crystal; symmetry; case; measured; theory; result
Ag₅Pb₂O₆; P3̄1m; -; a = 5.932, c = 6.41 Å; r2SCAN meta-GGA; "lattice constant a 5.948 Å; lattice constant c 6.467 Å"
orthorhombic FeTe₂; -; -; a = 5.26 Å (ε, oP6, on the paper's own axes); GGA-PBE; "lattice constant a 5.275 Å; lattice constant b 6.279 Å; lattice constant c 3.908 Å"
MgCuO₂; P2₁/m; Ag at the Cu position (site 2 of 2), substitution level 1/8; -; r2SCAN meta-GGA; "lattice constant a 7.515 Å; lattice constant b 2.872 Å; lattice constant c 7.505 Å; mean distance from the doped site to its 4 nearest neighbours 2.369 Å; change in volume per atom 2.259 %"
Mg3ZnSe4; R-3m; Br substituting for Se (next to 3 Mg and 3 Zn), 6.25% Br; -; GGA-PBEsol; "lattice constant a 3.844 Å; lattice constant c 37.51 Å; mean distance from the doped site to its 6 nearest neighbours 2.846 Å; change in volume per atom 1.218 %"
ordered Si₀.₅Ge₀.₅; P1; Al at the Si position (site 6 of 6), substitution level 1/24; -; r2SCAN meta-GGA; "lattice constant a 3.929 Å; lattice constant b 6.805 Å; lattice constant c 10.40 Å; mean distance from the doped site to its 4 nearest neighbours 2.435 Å; change in volume per atom 0.452 %"
alpha-Ta₂C; -; W at the Ta position, substitution level 1/18; -; GGA-PBEsol; "lattice constant a 3.091 Å; lattice constant c 4.909 Å; mean distance from the doped site to its 3 nearest neighbours 2.146 Å; change in volume per atom -0.624 %"
SnPtSe₄; P3̄m1; Al at the Sn position, substitution level 1/4; -; PBE+D3(BJ); "lattice constant a 3.791 Å; lattice constant c 10.50 Å; mean distance from the doped site to its 6 nearest neighbours 2.591 Å; change in volume per atom -3.083 %"
ordered W₀.₅Mo₀.₅N; P3m1; In at the Mo position (site 2 of 2), 12.5% In substitution; -; GGA-PBE; "lattice constant a 2.864 Å; lattice constant c 11.70 Å; mean distance from the doped site to its 6 nearest neighbours 2.376 Å; change in volume per atom 2.083 %"
Y2SeTe2; Amm2; -; -; DFT-LDA; "lattice constant a 9.569 Å; lattice constant b 4.508 Å; lattice constant c 7.800 Å; density 5.053 g/cm³; mean distance to the nearest neighbour 2.883 Å; mean distance from Se to its 3 nearest neighbours 2.601 Å"
CdZnAs4; F222; Te substituting for As, 1 in 16; -; r2SCAN meta-GGA; "lattice constant a 4.633 Å; lattice constant b 10.88 Å; lattice constant c 11.40 Å; mean distance from the doped site to its 4 nearest neighbours 2.786 Å; change in volume per atom 2.367 %"
α-cristobalite GaPO₄; -; -; a = 6.988, b = 6.962, c = 6.877 Å (powder, diffraction, on the paper's own axes), density = 3.26 g/cm³ (orthorhombic (pseudotetragonal), metastable modification, X-ray density); GGA-PBEsol; "lattice constant a 7.004 Å; lattice constant b 7.029 Å; lattice constant c 6.954 Å; density 3.195 g/cm³; mean distance to the nearest neighbour 1.589 Å; mean distance from Ga to its 4 nearest neighbours 1.827 Å"
RuIrO₄; Cmmm; in-plane biaxial strain of -1.5%, (100)-oriented, i.e. {110} in the tetragonal setting; -; GGA-PBEsol; "lattice constant a 6.232 Å; lattice constant b 6.381 Å; lattice constant c 3.087 Å"
NbSiC₂; R3m; -; -; GGA-PBE; "lattice constant a 3.207 Å; lattice constant c 16.69 Å; density 4.858 g/cm³; mean distance to the nearest neighbour 1.967 Å; shortest distance between two atoms 1.929 Å"
ordered Sr₀.₅Ca₀.₅Au₂O₄; I4̄; Cl at the O position (site 2 of 2), 6.25% Cl substitution; -; GGA-PBEsol; "lattice constant a 6.139 Å; lattice constant c 10.29 Å; mean distance from the doped site to its 2 nearest neighbours 2.324 Å; change in volume per atom 3.974 %"
B20 RhGe; -; -; "a = 4.862 Å; RhGe (Pnma): density = 9.7 g/cm³ (calculated from X-ray cell)"; GGA-PBEsol; "lattice constant a 4.844 Å; density 10.26 g/cm³; mean distance to the nearest neighbour 2.458 Å; shortest distance between two atoms 2.458 Å"
zinc-blende InP; F-43m; -; a = 5.87 Å (cubic, single crystal); GGA-PBEsol; lattice constant a 5.879 Å
Ti₃Pt₂NiGe₃; I4̄m2; -; -; GGA-PBE; "lattice constant a 4.144 Å; lattice constant c 17.83 Å; density 8.786 g/cm³; mean distance to the nearest neighbour 2.529 Å; shortest distance between two atoms 2.488 Å"
C; Fd-3m; N substituting for C, 1 in 54; -; GGA-PBE; "lattice constant a 3.578 Å; mean distance from the doped site to its 4 nearest neighbours 1.605 Å; change in volume per atom 0.379 %"
GeTe; -; sheet; -; GGA-PBE; "lattice constant a 4.227 Å; lattice constant b 4.366 Å; mean distance to the nearest neighbour 2.741 Å; height between the outermost atoms 3.055 Å; mean distance from Te to its 3 nearest neighbours 2.829 Å"
Ge5SiN8; I-4; In substituting for Ge (site 2 of 2), 1 in 10; -; r2SCAN meta-GGA; "lattice constant a 6.865 Å; lattice constant c 6.752 Å; mean distance from the doped site to its 4 nearest neighbours 2.088 Å; change in volume per atom 3.422 %"
face-centered cubic Pt; -; substitutional Pd atom, substitution level 1/27; -; r2SCAN meta-GGA; "lattice constant a 3.938 Å; mean distance from the doped site to its 12 nearest neighbours 2.779 Å; change in volume per atom -0.122 %"
TiGe₂O₆; C2; -; -; GGA-PBEsol; "lattice constant a 9.520 Å; lattice constant b 4.969 Å; lattice constant c 5.781 Å; density 3.512 g/cm³; mean distance to the nearest neighbour 1.769 Å; β of the conventional cell 91.33 °"
bcc Nb; -; substitutional Mo atom, substitution level 1/32; -; GGA-PBE; "lattice constant a 3.302 Å; mean distance from the doped site to its 8 nearest neighbours 2.816 Å; change in volume per atom -0.463 %"
Sn₃MgO₄; -; sheet; -; GGA-PBEsol; "lattice constant a 3.879 Å; lattice constant b 7.550 Å; mean distance to the nearest neighbour 2.094 Å; height between the outermost atoms 2.383 Å; mean distance from Mg to its 4 nearest neighbours 1.987 Å"
WTe₂; Pmn2₁; -; a = 3.477, b = 6.249, c = 14.018 Å (single crystal, 113 K, single-crystal X-ray diffraction, on the paper's own axes), density = 9.49 g/cm³ (orthorhombic); PBE+D3(BJ); "lattice constant a 3.482 Å; lattice constant b 6.260 Å; lattice constant c 13.51 Å; density 9.907 g/cm³; mean distance to the nearest neighbour 2.740 Å; mean spacing of the layers 6.752 Å"
2H-ZnS; -; P at the S position, 5.56% P substitution; -; GGA-PBE; "lattice constant a 3.841 Å; lattice constant c 6.336 Å; mean distance from the doped site to its 4 nearest neighbours 2.326 Å; change in volume per atom 0.179 %"
Ba2SnS4; P21/c; -; -; GGA-PBE; "lattice constant a 8.575 Å; lattice constant b 8.790 Å; lattice constant c 12.12 Å; β of the conventional cell 112.7 °"
Sr₃ZrTi₂O₉; Cmmm; -; -; r2SCAN meta-GGA; "lattice constant a 5.636 Å; lattice constant b 16.91 Å; lattice constant c 4.016 Å; density 5.151 g/cm³; mean distance to the nearest neighbour 2.113 Å; mean distance from Ti to its 6 nearest neighbours 1.971 Å"
Ge7Si; Pmm2; under +3% of biaxial strain in the (100) plane ({110} on the underlying cubic axes); -; GGA-PBEsol; "lattice constant a 3.944 Å; lattice constant b 8.237 Å; lattice constant c 5.813 Å"
ordered GaTe₀.₂₅Se₀.₇₅; P3m1; -; -; PBE+D3(BJ); "lattice constant a 3.862 Å; lattice constant c 15.99 Å"
ZrWC₂; P6̄m2; -; -; GGA-PBEsol; "lattice constant a 3.034 Å; lattice constant c 5.781 Å; density 10.77 g/cm³; mean distance to the nearest neighbour 2.231 Å; shortest distance between two atoms 2.188 Å"
Sr₂TiSnO₆; I4/m; -; -; GGA-PBE; "lattice constant a 5.650 Å; lattice constant c 8.105 Å; density 5.620 g/cm³; mean distance to the nearest neighbour 2.117 Å; shortest distance between two atoms 1.978 Å"